Computed values

gadolinium pyrosilicate (C2/m) (external pressure of 20 GPa) was studied in BEEF-vdW, where its volume equals 11.8 Å³ per atom. In experiments on Gd2Si2O7 (P-1) at ambient pressure, the volume is 12.29 Å³/atom (diffraction).

Within BEEF-vdW, Co1 O2 Pt1 (R-3m) is found to have a volume of 10.8 Å³ per atom.

Within r2SCAN+D3(BJ), Hg4 Mg1 S4 Se1 (R3m) (biaxially strained by +1.6% in the (0001) plane) is found to have a volume of 26.0 Å³ per atom.

K2 O6 W1 Zr1 (Fm-3m) was studied in GGA-PBEsol, where its volume equals 13.1 Å³ per atom.

C1 Ti3 Zn1 (Pm-3m) was studied in GGA-PBEsol, where its volume equals 14.0 Å³ per atom.

Within SOGGA, LaReSi2 (Cmcm) is found to have a volume of 18.8 Å³ per atom.

Within r²SCAN, calcium peroxide (Immm) is found to have a volume of 12.7 Å³ per atom.

Within GGA-PBEsol, BeMgCd2Te2Se2 (Cmm2) is found to have a volume of 27.3 Å³ per atom.

Within r2SCAN+D4+SOC, As2 Ga4 In1 P3 (R3m) (external pressure of 1.5 GPa) is found to have a volume of 21.6 Å³ per atom.

Within PET-OMAD-S (machine-learned potential), rock-salt magnesia (-0.8% axial strain in the [110] direction) is found to have a volume of 9.3 Å³ per atom. When unstrained MgO (Fm-3m) is measured, the volume is 9.34 Å³/atom (diffraction).

C40 tantalum digermanide was studied in r²SCAN, where its volume equals 16.0 Å³ per atom. Experimentally, it has a volume of 15.79 Å³/atom (diffraction).

Within HSE, Cu1 F2 Li1 (R-3m) is found to have a volume of 10.9 Å³ per atom.

Within PET-MAD-S 1.6 (machine-learned potential), A-type yttrium(III) oxide is found to have a volume of 13.6 Å³ per atom. Measurements on Y2O3 (Ia-3) find a volume of 14.91 Å³/atom (diffraction).

germanium carbide (R3m) was studied in GFN1-xTB (tight binding), where its volume equals 12.4 Å³ per atom.

As1 Bi3 Se6 (R3m) (biaxially strained by +2% in the (0001) plane) was studied in GFN1-xTB (tight binding), where its volume equals 25.0 Å³ per atom.

Within BEEF-vdW, Cr1 Mn1 Ta2 (P4/mmm) is found to have a volume of 14.7 Å³ per atom.

27R-SiC (R3m) (+1% uniaxial strain along [0001]) was studied in PET-OMat-S (machine-learned potential), where its volume equals 10.6 Å³ per atom. When unstrained SiC (27-layer polytype, R3m) is measured, the volume is 10.34 Å³/atom (diffraction).

Cd2 Se5 Sn2 Zn1 (R3m) was studied in GGA-PBEsol, where its volume equals 29.3 Å³ per atom.

lithium iodide (P63/mmc) was studied in r²SCAN, where its volume equals 32.2 Å³ per atom. Experimentally, LiI (Fm-3m) has a volume of 27.00 Å³/atom (diffraction).

Within GFN1-xTB (tight binding), Al1 As3 Ga2 (I-4m2) is found to have a volume of 23.2 Å³ per atom.

Within r²SCAN, TaNb5Si2 (P-4m2) is found to have a volume of 16.6 Å³ per atom.

silver aluminium telluride (Pmn21) (biaxially strained by +1.6% in the (100) plane) was studied in GGA-PBEsol, where its volume equals 30.6 Å³ per atom. In experiments on unstrained AgAlTe2 (I-42d), the volume is 29.31 Å³/atom (diffraction).

Within r2SCAN+rVV10, Co1 Ni3 S4 (P-43m) is found to have a volume of 16.1 Å³ per atom.

Within HSE, Mg3 O4 V1 (P2/c) (biaxially strained by -1.2% in the (100) plane) is found to have a volume of 9.3 Å³ per atom.